trigonal Cd6Se3TeS2 [P31m] by SG4 => theoretical E_gap 0.8 eV
orthorhombic AgCNS, biaxially strained by -2% in the (001) plane by M05-2X => theoretical smallest direct gap 6.022 eV
rhombohedral RbAg2RhF6 [R-3] by r2SCAN+D3(BJ)-ATM+SOC => enthalpy of formation -1.8 eV per atom
cubic CsO4Cl by SevenNet-l3i5 (machine-learned potential) => volume per atom 22 Å3/atom [expt.: volume = 21.01 Å³/atom (diffraction)]
tetragonal TiNi3Al2 [P4/mmm] by DFT-r2SCAN => volume per atom 12 Å3/atom
shirokshinite (KNaMg2Si4O10F2), ε_[100] = -3%, uniaxial by DFT-r2SCAN => strain energy Es 7.410 meV/atom, tension-positive uniaxial stress -6.493 GPa
monoclinic Sb2O3 [P2_1/c], biaxially strained by -2.4% in the (010) plane by HSE06+D3(BJ) (remark: without LO-TO splitting) => highest Γ-point phonon frequency 702 cm-1 [expt.: unstrained Sb2O3 (Pccn): highest zone-centre phonon = 683 cm⁻¹ (by Raman scattering)]
Y2Ni2Ga [Immm], +0.75% biaxial strain in the (001) plane by DFT-PBEsol => density of states within about 0.2 eV of the Fermi energy 0.696 states/eV per atom, strain energy Es 0.994 meV/atom, average in-plane normal stress (+ tensile, − compressive) 1.176 GPa
monoclinic Li2LaBiS4 [P2/m] by DFT-r2SCAN => hole effective mass (harmonic mean over directions) 0.424 m₀, highest zone-center phonon frequency of the computed cell 274.5 cm-1
In2Ga2N3As [Pmm2] by r2SCAN-L => density of states within about 0.2 eV of the Fermi energy 0.102 states/eV per atom
Mg6AuAg [I4/mmm] by DFT-r2SCAN => density 4.719 g/cm3, average nearest-neighbor distance 2.896 Å, a-axis length 4.797 Å, unit-cell parameter c 13.78 Å, average distance from the Au site to its 8 nearest neighbors 2.836 Å
β-PbO2 [P42/mnm], +1.5% biaxial strain in the (110) plane, other dimensions held by SG4 (remark: without LO-TO splitting) => highest Γ-point phonon frequency 583 cm-1 [expt.: unstrained PbO2 (P42/mnm): highest zone-centre phonon = 653 cm⁻¹ (Raman)]
triclinic Ag2ZnSnS3Se [P1] by DFT-r2SCAN => enthalpy of formation -0.5 eV per atom
tetragonal Fe4Al3 [I4/mmm], ε_[001] = +1.5%, uniaxial by DFT (LDA) => density of states within about 0.2 eV of the Fermi energy 0.736 states/eV per atom, near-EF spin polarization -15.78 %, largest on-site spin moment 2.063 Bohr magnetons
PbGe3Si6 [Imm2] by PET-OMAD-S (machine-learned potential) => G_VRH 33.98 GPa, Hill Young's modulus EH 87.90 GPa, Poisson's ratio (Voigt–Reuss–Hill average) 0.293, aggregate compressional wave velocity VP 5.143 km/s, polycrystalline shear wave velocity 2.781 km/s, Debye temperature from elastic wave velocities 327.6 K
orthorhombic SrCaPt2Al [Imm2] by PET-MAD-S 1.6 (machine-learned potential) => K0 67 GPa